Simulation summary

Measurements on Pt (Fm-3m) find a mean surface energy of 2.28 J/m² (at the melting point). Within r2SCAN+rVV10, a (110) slab of fcc platinum (slab thickness = 15.2 Å) (remark: doubtful: it includes the strain energy of another functional's geometry) is found to have a γ_surf of 2.56 J/m2.

Nb substituting for Hf in HfNi2Sb in P63/mmc (25% Nb) was studied in PBEsol, where its D(E) averaged from about 0.4 eV below to about 0.4 eV above EF equals 0.532 states/eV per atom.

Within SevenNet-l3i5+D3(BJ) (machine-learned potential), Al2TeSe in R3m is found to have a volume per atom of 28.7 Å³/atom.

A neutral vacant P site (site 2 of 2) in Al6P5N in P31m, No. 157 (36-atom host supercell) was studied in r2SCAN, where its average outward movement of the atoms coordinating the defect site equals -0.143 angstrom and its greatest distance moved by any host atom equals 0.530 angstrom.

A (100) slab of W3GeSi5 in Fmm2, No. 42 (slab thickness = 4.6 Å) was studied in PBE, where its D(E) averaged from about 0.2 eV below to about 0.2 eV above EF equals 0.727 states/eV per atom.

InAlS3 in R3c, No. 161 was studied in PBEsol, where its bulk modulus B0 equals 89 GPa.

Within LDA, a P dopant on a Te site (site 3 of 3) in Mo4SSe4Te3 in Pm, No. 6 (substituted fraction x = 1/6) is found to have a calculated largest gap near EF of 0.253 eV and a calculated electronic gap between occupied and empty levels of 0.000 eV.

Within PBEsol, AgInSSe in R3m, No. 160 is found to have a D(E) averaged from about 0.2 eV below to about 0.2 eV above EF of 0.261 states/eV per atom and a ⟨vF⟩ of 4.031 10⁵ m/s.

A neutral vacant Si site (next to 1 Ge and 3 Sn) in Sn2GeSi in P3m1, No. 156 (32-atom host supercell) was studied in LDA, where its D(E) averaged from about 0.4 eV below to about 0.4 eV above EF equals 0.231 states/eV per atom.

Within PBE, the (100) surface of Na5Cl3I2 in C2/m (18.4 Å film) is found to have an average nearest-neighbour interatomic distance of 2.825 angstrom, a film thickness (nucleus to nucleus) of 18.42 angstrom and a shortest interatomic distance of 2.603 angstrom.

Within PBEsol, a (11-20) slab of α-lithium aluminium oxide (slab thickness = 8.5 Å) is found to have an ionization energy of 5.93 eV.

A (11-20) slab of delafossite copper indium oxide in R-3m, No. 166 (slab thickness = 8.3 Å) was studied in PBEsol, where its ionization energy equals 4.59 eV.

A neutral Ge vacancy in Ge in P-3m1 (36-atom cell) was studied in PBEsol, where its calculated electronic gap between occupied and empty levels equals 0.000 eV.

The (001) surface of CaC2 in I4/mmm (9.5 Å film) was studied in HSE06, where its E_vac − E_CBM equals 3.86 eV.

InGaNAs in R3m, No. 160 was studied in PBEsol, where its D(E) averaged from about 0.4 eV below to about 0.4 eV above EF equals 0.319 states/eV per atom.

Within MACE-MPA-0 (machine-learned potential), a neutral O interstitial in BaSrAl7Ge in P4mm (30-atom cell, from the pure elements) is found to have a defect formation enthalpy ΔHf of -4.51 eV.

Within HSE06@PBE, a (001) slab of orthorhombic magnesium metasilicate perovskite (slab thickness = 9.5 Å) is found to have an E_vac − E_CBM of 2.61 eV.

A (111) slab of VZn3 in Pm-3m, No. 221 (slab thickness = 6.5 Å) was studied in AM05, where its γ_surf equals 2.41 J/m2.

Within PET-OMAD-S (machine-learned potential), a neutral Si vacancy in tetragonal WSi2 in I4/mmm (27-atom cell, Si-rich) is found to have a defect formation enthalpy ΔHf of 2.27 eV.

Experiment gives GaAlO3 (alloy, R-3c) a band gap of 6.45 eV (film, XPS energy-loss onset). Within WC, a (0001) slab of GaAlO3 in R-3, No. 148 (slab thickness = 13.4 Å) is found to have a calculated electronic band gap of 3.52 eV.

Within r2SCAN, CuAgZn4In2Se8 in Amm2, No. 38 is found to have an excess enthalpy over a mechanical mixture of I-42m CuZn2InSe4 and I-42m AgZn2InSe4 of 4.013 meV atom⁻¹.

A (11-20) slab of hexagonal cadmium(II) telluride (slab thickness = 6.9 Å) was studied in optB88-vdW, where its γ_surf equals 0.31 J/m2.

Within PBEsol, a neutral Si-on-Mg antisite in BaMg2Zn2Si3 in P-4m2 (32-atom cell, from the pure elements) is found to have a defect formation enthalpy ΔHf of 0.63 eV.

In experiments on ZrO2 (phase not stated), the electron affinity is 2.5 eV. The (001) surface of rutile-type ZrO2 in P42/mnm (8.2 Å film) was studied in HSE06@PBE, where its E_vac − E_CBM equals 1.45 eV.